Calculated properties

With r2SCAN, we obtain for Na<sub>2</sub>SrP<sub>4</sub>O<sub>12</sub> (P4/nbm, tetragonal) a net spin moment of 0.00 μ_B/atom.
With a learned potential, quasi-harmonic to first order, on a structure that the potential relaxed and DFT didn't, we obtain for Zr<sub>3</sub>In (Pm-3m, cubic) a MLIP-predicted CLTE at room temperature, averaged over the three axes of 8.5 10⁻⁶/K, an average linear CTE (300–1000 K, MLIP) of 8.8 10⁻⁶/K, a Grüneisen parameter γ at room temperature (MLIP) of 1.46, a (∂P/∂T)_V at room temperature from a machine-learned interatomic potential of 2.65 MPa/K, a lattice thermal expansion coefficient (1/a)(da/dT) at room temperature with an ML potential of 8.5 10⁻⁶/K and a linear thermal expansivity parallel to b at room temperature (machine-learned force field) of 8.5 10⁻⁶/K.
With PBE, we obtain for Fe2O3 (P3121) a mean atomic volume of 14.5 Å3/atom. When Fe2O3 (R-3c) is measured, the volume is 10.06 Å³/atom (diffraction).
Calculations on Ni<sub>5</sub>Be<sub>4</sub>B (P4/mmm, tetragonal) with r2SCAN yield a mean atomic volume of 8.5 Å3/atom.
With DD-RSH-CAM with spin-orbit coupling, we obtain for Li<sub>2</sub>ZrN<sub>2</sub> (P-3m1, trigonal) a calculated energy band gap of 3.09 eV.
Calculations on Sr<sub>2</sub>ICl<sub>3</sub> (P3m1, trigonal) with DD-r2SCANH with spin-orbit coupling yield a calculated energy band gap of 6.76 eV.
Calculations on Rb3SiF7 (P4/mbm) with PBE0 yield a net spin moment of 0.00 μ_B/atom.
Calculations on TlBaPO<sub>4</sub> (P-3m1, trigonal) with HSEsol yield a calculated E<sub>g</sub> (direct) of 5.09 eV, a calculated E<sub>g</sub> (with SOC) of 4.76 eV, a ρ<sub>calc</sub> of 6.48 g/cm3 and a decomposition energy ΔE<sub>d</sub> (compound minus competing phases) of 41 meV atom⁻¹.
Calculations on Li2TiSiO5 (P4/nmm) with PBEsol yield a mean atomic volume of 10.1 Å3/atom.
With r2SCAN, we obtain for Li<sub>2</sub>YAlO<sub>4</sub> (I-42m, tetragonal) a ρ<sub>calc</sub> of 3.94 g/cm3, a decomposition energy ΔE<sub>d</sub> (compound minus competing phases) of 62 meV atom⁻¹ and a cohesive energy E<sub>c</sub> of 5.79 eV per atom.
With HSE06, we obtain for BaCu2S2 (I4/mmm) a calculated energy band gap of 1.45 eV. In experiments on BaCu2S2 (α, Pnma), the band gap is 2.3 eV.
Calculations on BaRu2O6 (Fm-3m) with r2SCAN yield a mean atomic volume of 13.0 Å3/atom.
With HSE06, we obtain for P<sub>2</sub>TeO<sub>7</sub> (P1, triclinic) a calculated E<sub>g</sub> (direct) of 5.49 eV.
Calculations on Y<sub>2</sub>Fe<sub>14</sub>Co<sub>3</sub> (R-3m, rhombohedral) with r2SCAN yield a net spin moment of 2.18 μ_B/atom.
With HSE06, we obtain for CaBr<sub>2</sub> (R-3m, rhombohedral) a calculated E<sub>g</sub> (direct) of 5.84 eV.
Calculations on EuSeO<sub>3</sub> (Ama2, orthorhombic) with r2SCAN (remark: the magnetic order is undecided) yield a net spin moment of 0.00 μ_B/atom.
Calculations on CaPb<sub>2</sub>OsO<sub>6</sub> (P2<sub>1</sub>/c, monoclinic) with r2SCAN yield a formation energy from the elements of -1.66 eV per atom.
Calculations on ZrMnFe (Imma) with r2SCAN yield a largest local moment of 2.85 μB, a saturation magnetization of 0.92 T, an abs(P(E<sub>F</sub>)) of 20 % and an energy of the lowest non-ferromagnetic order relative to the ferromagnetic state of 55 meV per magnetic atom.
With the learned potential PET-OMATPES, at its own relaxed structure and not DFT's, we obtain for MnRe<sub>2</sub>O<sub>6</sub> (C2/m, monoclinic) a volume V after geometry optimisation with a machine-learned force field of 10.83 Å3/atom, a ML-potential energy of formation for structures optimised with the same potential of -1.701 eV per atom and an energy relative to competing phases from a machine-learning potential at its own optimized geometries of 0.0 meV atom⁻¹.
Calculations on monazite-type CaSO<sub>4</sub> with r2SCAN yield a formation energy from the elements of -2.38 eV per atom. In the lab, CaSO4 (anhydrite, Cmcm) shows a formation enthalpy of -1434.5 kJ/mol (298 K).
Calculations on Na3CaCl3 (Pm-3m) with r2SCAN+rVV10 yield a net spin moment of 0.00 μ_B/atom.
Calculations on KBa<sub>3</sub>CuO<sub>4</sub> (I4mm, tetragonal) with r2SCAN yield an O p character of the valence band edge of 55 % and a fraction of copper d states at the valence band edge of 40 %.
Calculations on Tl<sub>2</sub>NiPdF<sub>6</sub> (Fm-3m, cubic) with PBE yield a formation energy from the elements of -1.58 eV per atom.
Calculations on Mg<sub>2</sub>SbSeI<sub>5</sub> (Cm, monoclinic) with HSE06 yield a calculated E<sub>g</sub> (direct) of 2.28 eV.
Calculations on Cs<sub>2</sub>NiF<sub>5</sub> (P4/mmm, tetragonal) with r2SCAN yield a mean atomic volume of 20.8 Å3/atom.
Calculations on YNiAl<sub>2</sub> (Cmcm, orthorhombic) with r2SCAN yield a ρ<sub>calc</sub> of 4.72 g/cm3, a decomposition energy ΔE<sub>d</sub> (compound minus competing phases) of -43 meV atom⁻¹, a cohesive energy E<sub>c</sub> of 4.67 eV per atom and a density of states at the Fermi level of 0.38 per eV per atom.
Calculations on CsV2Se4 (P-1) with PBE yield a mean atomic volume of 27.4 Å3/atom.
Calculations on LiSmO<sub>2</sub> (C2/m, monoclinic) with r2SCAN yield a formation energy from the elements of -3.07 eV per atom.
Calculations on KCr<sub>3</sub>O<sub>2</sub>N<sub>2</sub> (R-3m, rhombohedral) with r2SCAN yield a formation energy from the elements of -1.49 eV per atom.
Calculations on LiBi2OsO6 (R3) with HSE06 yield a largest local moment of 1.37 μB, a saturation magnetization of 0.00 T and an energy of the lowest non-ferromagnetic order relative to the ferromagnetic state of -29 meV per magnetic atom.
Calculations on Na<sub>4</sub>Fe<sub>2</sub>ZnAs<sub>4</sub> (I-42m, tetragonal) with r2SCAN+rVV10 yield a ρ<sub>calc</sub> of 4.20 g/cm3, a decomposition energy ΔE<sub>d</sub> (compound minus competing phases) of 69 meV atom⁻¹ and a cohesive energy E<sub>c</sub> of 2.96 eV per atom.
With PBE, we obtain for InOBr (Pmmn, orthorhombic) a net spin moment of 0.00 μ_B/atom.